Calculated properties

Compound & Symmetry & Case & experiment & Functional & Remark & Refractive index & Optical anisotropy Δn \\
\hline
β-cadmium diphosphide & #96 & - & refractive index 3.281 (single crystal, at 632.8 nm, along c, 293 K) & RPBE & of the electrons alone, at long wavelengths & 3.10 & 0.101 \\
zircon-type terbium phosphate & - & after r2SCAN+rVV10 structural relaxation & refractive index 1.677 (at 589 nm, in the basal plane) & r²SCAN & of the electrons alone, at long wavelengths & 1.77 & 0.0979 \\
bismuth telluroiodide & #156 & - & - & r2SCAN+rVV10 & of the electrons alone, at long wavelengths & 3.25 & 0.749 \\
nickel(II) oxide & #225 & after r2SCAN+rVV10 structural relaxation & refractive index 2.37 (at 670.8 nm), size of the birefringence 0.003 (at 590 nm, thin layer, single antiferromagnetic domain below Néel temperature, optic axis [111], approximate) & HSE & on the structure from r²SCAN+rVV10, of the electrons alone, at long wavelengths & 2.26 & 0.000 \\
CaC2-type barium peroxide & - & - & refractive index 1.85 (at 589 nm, greatest principal value) & DFT-LDA & of the electrons alone, at long wavelengths & 1.93 & 0.0829 \\
barium sulfate & #62 & - & refractive index 1.64 (pigment), size of the birefringence 0.012 (barite, at 589 nm, approximate value) & GGA-PBEsol & of the electrons alone, at long wavelengths & 1.71 & 0.0170 \\
chalcopyrite ZnGeP2 & I-42d & - & refractive index 3.14 (at 2300 nm), size of the birefringence 0.0397 (single crystal, long-infrared value) & GGA-PBE & of the electrons alone, at long wavelengths & 3.50 & 0.0531 \\
fergusonite LaNbO4 & C2/c & - & refractive index 2.105 (at 589 nm, middle principal value) & r2SCAN0 & of the electrons alone, at long wavelengths & 2.00 & 0.0853 \\
rock-salt CsF & Fm-3m & - & refractive index 1.48 (emission peak 390 nm) & BLYP & of the electrons alone, at long wavelengths & 1.49 & 0.000 \\
perovskite rubidium cobalt fluoride & - & at the r2SCAN+U geometry & refractive index 1.511 (at 589 nm) & r2SCAN+U with independent particles and r2SCAN+U's gap, at long wavelengths & - & 1.58 & 0.00109 \\
perovskite KMgF3 & Pm-3m & on the r2SCAN+rVV10 structure & refractive index 1.404 (at 632.8 nm) & r²SCAN & of the electrons alone, at long wavelengths & 1.43 & 0.000 \\
BaTm2CuO5 & Pnma & - & - & BLYP & of the electrons alone, at long wavelengths & 2.49 & 0.558 \\
ferroelectric lithium niobate & - & crystal structure from r2SCAN with D4 dispersion & refractive index 2.3 (at 488 nm, 298 K), size of the birefringence 0.0898 (single crystal, at 650 nm) & r²SCAN & of the electrons alone, at long wavelengths & 2.22 & 0.0541 \\
orthorhombic copper germanate & - & geometry from r2SCAN+U with rVV10 dispersion & - & r2SCAN+U+rVV10 with independent particles and r2SCAN+U+rVV10's gap, at long wavelengths & - & 1.98 & 0.157 \\
ZnCr2O4 & Fd-3m & on the r2SCAN+U structure & - & r2SCAN+U with independent particles and HSE06's gap, at 589 nm & - & 2.11 & 0.00611 \\
wurtzite cadmium selenide & - & - & refractive index 2.4 (at 4300 nm), size of the birefringence 0.0195 (single crystal, at 2600 nm) & B3LYP & of the electrons alone, at long wavelengths & 2.51 & 0.0181 \\